crystal, space group, system, method, remark, result, lab value
In9Ag3Ni2Pd, P3m1, "zinc atom occupying a silver lattice site (Zn_Ag) (site 3 of 3), on 1 of 9 sublattice sites", BEEF-vdW, -, density of states within about 0.4 eV of the Fermi level 0.375 states/eV per atom, -
CuFeSb, R3m, "(11-20) surface, 8.1 Å film", HSE06, -, work function 4.49 eV, -
Ni3K2S4, Fddd, "(0 1 0) facet, 9.9 Å slab", PBEsol, -, surface energy 0.92 J/m2, -
Zr2AuC, P63/mmc, "B substituting for C, 1 in 8", HSE06, -, density of states within about 0.4 eV of the Fermi level 0.588 states/eV per atom, -
HgSnSe, P3m1, "(11-20) surface, 4.1 Å film", LDA, doubtful: it includes the strain energy of another functional's geometry, surface energy 0.36 J/m2, -
In3Cd2ZnP3Se3, Cm, -, HSE06, -, theoretical band gap 1.50 eV, -
VCuRb2S4, Fddd, -, r2SCAN+D3(BJ)-ATM, -, volume 26.1 Å³/atom, "volume 26.55 Å³/atom (293 K, diffraction)"
AlAg7, I4/mmm, "(1 0 0) facet, 10.1 Å slab", r2SCAN+SOC, -, work function 4.25 eV, -
SnNi2Hf2, P4_2/mnm, "(1 0 1) facet, 9.7 Å slab", PBEsol, -, work function 3.97 eV, -
LaCo4Al, P-6m2, "Ge substituting for Al, 1 in 6", r2SCAN+rVV10, -, density of states within about 0.4 eV of the Fermi level 0.906 states/eV per atom; spin polarisation near the Fermi level -52.78 %; net spin moment of the cell 31.34 μB; largest spin moment on one atom 1.832 μB, -
Al3NiSc3Si2, P-62m, "(10-10) facet, 22.7 Å slab", LDA, -, work function 3.57 eV, -
NiNbTa, Fmmm, -, PBEsol+DMFT, -, largest lasting moment of a d shell in the paramagnet 0.123 μB; largest instantaneous moment of a d shell 1.747 μB, -
WTaN2, Cmc2_1, "(0 1 0) facet, 8.7 Å slab", LDA, -, density of states within about 0.2 eV of the Fermi level 0.360 states/eV per atom, -
NbTe5, Cmcm, "sheet, 2 layers", rVV10, -, cleavage energy 0.38 J/m2, -
ordered Mg0.5Cd2.5Y4Ag, I4/mmm, -, PET-MAD-S 1.6 (machine-learned potential), -, formation energy -0.35 eV/atom, -
plumbous oxide, P6_3mc, "2D form, 2L", r2SCAN, -, mean electron effective mass 0.59 m_e, -